Computed values

Q: What does DD-RSH-CAM with spin-orbit coupling give for Cu3Mg2SbO6 [R-3c, No. 167]?
A: The calculated bandgap difference (lowest direct − fundamental, DD-RSH-CAM) is 0.00 eV.

Q: What does HSE06 give for Na3ScBr6 [P21/c, No. 14]?
A: The calculated bandgap is 4.64 eV.

Task: estimate the at 0 K, r2SCAN result for defect chalcopyrite CdGa2S4 [I-4].
Answer: largest clamped electro-optic coefficient 3.51 pm/V, highest ratio of constant-strain n³r to relative permittivity along the field 5.00 pm/V and clamped n³r along the optimal direction 43.6 pm/V

Task: estimate the PET-MAD result for Heusler Ni2NbGa [Fm-3m] (temperature: 1600).
Answer: maximum minus minimum axial CTE (300–1600 K, uMLIP MD) 0.0 ppm/°C

Task: estimate the r2SCAN+rVV10 result for In5Bi2Te [I4/mcm, No. 140].
Answer: heat of formation -0.05 eV atom⁻¹

Task: estimate the r2SCAN result for rutile-type palladium(II) fluoride.
Answer: max. atomic moment 1.33 μB, J_s 0.00 T and energetic preference for ferromagnetism over the lowest-lying alternative ordering -121 meV per magnetic atom

Task: estimate the HSEsol result for KNa2P [Pmmn, No. 59].
Answer: volume per atom 27.3 Å3/atom

Task: estimate the Meep, on r2SCAN result for GaTiTaO6 [P42nm, No. 102] (gap: own, wavelength: 193, period: 100, width: 30, height: 150).
Answer: wire-grid polarizer extinction ratio at 193 nm 31.0 dB and WGP transmittance at 193 nm 30 %

Q: What does strained cells' levels (r2SCAN, without spin-orbit coupling) give for shirokshinite (KNaMg2Si4O10F2)?
A: The electron deformation potential is 5.2 eV.

As measured, GaP (F-43m) has a density of 4.13 g/cm³ (theoretical density). As measured, GaP (wurtzite, P63mc) has a band gap of 2.13 eV (nanostructure, 4 K).
Q: What does HSE06 give for wurtzite GaP [P63mc]?
A: The calculated minimum direct band gap is 2.12 eV, the calculated density is 4.09 g/cm3 and the energy above the convex hull of competing phases is 10 meV per atom.

Q: What does r2SCAN+rVV10 give for Cu2HgGeSeS3 [Cm, No. 8]?
A: The calculated density is 5.86 g/cm3, the energy above the convex hull of competing phases is 26 meV per atom and the cohesion energy is 3.47 eV atom⁻¹.

Task: estimate the r2SCAN result for TmZnSn2 [P4/nmm, No. 129].
Answer: spectral width of the hyperbolic region 0.00 eV, C*_ab 3, CIELAB lightness 80, color coordinate a* -1, b* -3 and smallest principal value of ħω_p 4.24 eV

Task: estimate the G0W0@r2SCAN (with r2SCAN's spin-orbit coupling added) result for Ag2Ga2SeS3 [C2, No. 5].
Answer: calculated min. direct gap (G0W0, incl. SOC) 2.10 eV and calculated E_g,dir − E_g (G0W0+SOC) 0.00 eV

Q: What does r2SCAN give for Mg2NiIn8 [P4/mmm]?
A: The volume per atom is 22.8 Å3/atom.

Task: estimate the Boltzmann equation in r2SCAN result for LuYO2(O2) [Cm, No. 8].
Answer: proportion of κ_L due to wave-like phonon tunnelling at 300 K (Boltzmann equation, r2SCAN) 1.01 %, anisotropy factor κ_lat(max)/κ_lat(min) at T = 300 K from the BTE with the r2SCAN meta-GGA 1.43, r2SCAN BTE phonon thermal conductivity κ_ph in the direction of poorest heat conduction at 300 K 12.52 W m⁻¹ K⁻¹, r2SCAN BTE mode-averaged phonon linewidth normalized by frequency at 300 K 1.21 % and directionally averaged lattice contribution to the thermal conductivity at 300 K (DFT, r2SCAN) 15.72 W m⁻¹ K⁻¹

Task: estimate the r2SCANh result for huntite-type YGa3(BO3)4 [R32].
Answer: calculated minimum direct band gap 6.85 eV, calculated SOC-corrected band gap 6.61 eV, calculated density 4.66 g/cm3 and energy above the convex hull of competing phases 5 meV per atom

Task: estimate the Monte Carlo on r2SCAN's valleys result for Zn3BeSe4 [P-43m, No. 215] (bands: r2scan, direction: fastest, kelvin: 300, field: 100, length: 50).
Answer: peak drift velocity v_p of electrons 1.80 10⁷ cm/s, field required for 90% of maximum electron velocity 33 kV/cm, threshold field E_th for peak electron velocity 43 kV/cm, drop in electron drift velocity from its peak to its value at twice the peak field 33 %, drift velocity of electrons in an electric field of 100 kV/cm 1.10 10⁷ cm/s and mean electron energy ⟨E⟩ (F = 100 kV/cm) 0.762 eV

Q: What does r2SCAN give for Sc3Ir2 [P-3m1, No. 164]?
A: The magnetization M is 0.00 Bohr magnetons per atom.

Q: What does r2SCAN give for YIn7 [Fm-3m, No. 225]?
A: The heat of formation is -0.22 eV atom⁻¹.

Q: What does HSEsol give for Ag2HgO2 [P43212]?
A: The magnetization M is 0.00 Bohr magnetons per atom.

Q: What does Meep, on r2SCAN give for PaSc3Ru3 [R3m, No. 160]?
A: The wire-grid polarizer extinction ratio at 365 nm is 40.0 dB and the WGP transmittance at 365 nm is 64 %.

Q: What does r2SCAN give for TiRu6P4 [P-6m2, No. 187]?
A: The magnetization M is 0.00 Bohr magnetons per atom.

Task: estimate the r2SCAN+U result for Mn5V4O12 [C2/c].
Answer: calculated density 4.70 g/cm3

Q: What does r2SCAN give for the (103) surface of CaZn2Ge2 [I4/mmm]?
A: The work function Φ is 4.03 eV.